Computed values

| compound | space group | system | observed | method | remark | result |
|---|---|---|---|---|---|---|
| LaIr₂InN (lanthanum iridium indium nitride) | Cmcm | - | - | r2SCAN | - | volume per atom 19 Å³/atom |
| YBiS₃ (yttrium bismuth sulfide) | Pnma | - | - | r2SCAN+rVV10 | - | shear modulus of elasticity 25 GPa; Young's modulus (Y) 66 GPa |
| pyrite IrSe₂ | - | - | IrSe2 (Pnma): volume = 19.35 Å³/atom (diffraction) | r2SCAN | - | volume per atom 18 Å³/atom |
| rock-salt SrO | Fm-3m | (100) surface | - | r2SCAN | - | ionization energy 3.7 eV |
| Cr1 In3 K1 Mo11 S12 | P1 | - | - | HSE06 | - | computed energy gap 0.4 eV |
| K₂ReO₃ (potassium rhenium oxide) | Immm | - | - | r2SCAN+rVV10 | - | E_f -1.7 eV/atom |
| BaY₂O₄ (barium yttrium oxide) | Pnma | (100) slab | - | r2SCAN | - | specific surface energy 1.0 J m-2 |
| NiAs-type BeTe (101̄0) | - | - | - | r2SCAN+rVV10 | perhaps lowered by a distortion | specific surface energy 0.3 J m-2 |
| Y₃HfZn₁₀ intermetallic | Immm | - | - | r2SCAN | - | E_f -0.4 eV/atom |
| Ba1 La1 Mg1 O6 Sb1 (112̄) | Pc | - | - | r2SCAN | - | specific surface energy 1.3 J m-2 |
| In6AlAs7 | R3 | - | - | r2SCAN+rVV10 | - | volume per atom 27 Å³/atom |
| Ti2CBi2 | P-3m1 | - | - | r2SCAN+rVV10 | - | shear modulus of elasticity 33 GPa; Young's modulus (Y) 85 GPa |
| Bi2 O1 S2 | P4/nmm | temperature: 300, carriers: electrons, doping: 19 | - | r2SCAN | - | relative contribution of polar optical phonons to electron scattering in the pure crystal at 300 K 94 %; intrinsic electron–polar-phonon scattering rate at 300 K 65.5 per ps; AMSET n-type conductivity at 300 K for n = 10¹⁹ cm⁻³ 389 S/cm; electron deformation potential 5.2 eV; high-frequency dielectric constant used as input to AMSET 13.4 |
| Pd4AgHg3 | P4/mmm | - | - | r2SCAN | - | computed energy gap 0.0 eV |
| Ag2 Ba1 S4 Si1 | I4̄2m | - | band gap = 2.2 eV (powder, diffuse reflectance) | HSE06 | - | computed energy gap 2.0 eV |
| PdCu2Be3 | P-3m1 | (10-10) surface | - | r2SCAN | - | electron work function 4.6 eV |
| ReCoAlSi | F-43m | - | - | r2SCAN | - | volume per atom 12 Å³/atom |
| SnGe₂ (tin germanide) | Imma | - | - | r2SCAN | - | shear modulus of elasticity 38 GPa; Young's modulus (Y) 93 GPa |
| Be24 C9 N6 Sc2 | P3̄1m | - | - | r2SCAN | - | magnetic moment 0.0 Bohr magnetons per atom |
| CaAl2Si2-type BaCd2As2 | P-3m1 | - | - | r2SCAN+rVV10 | - | E_f -0.8 eV/atom |
| scheelite SrWO₄ | - | - | - | G₀W₀@r2SCAN | - | computed Eg (G0W0) 7.06 eV |
| Ba2 N8 Si5 | Pmn2₁ | - | optical gap = 4.0 eV (approximate, reflection spectra), optical gap = 4.0 eV (reflection spectrum) | HSE06 | - | computed min. direct gap 4.13 eV; computed energy gap including spin-orbit interaction 4.13 eV |
| HgPt₄Te₃ (mercury platinum telluride) | P3̄m1 | - | - | r2SCAN | - | magnetic moment 0.0 Bohr magnetons per atom |
| Hf₁₂Re₅Os₄Au₅ intermetallic | P4/mmm | - | - | r2SCAN | - | volume per atom 18 Å³/atom |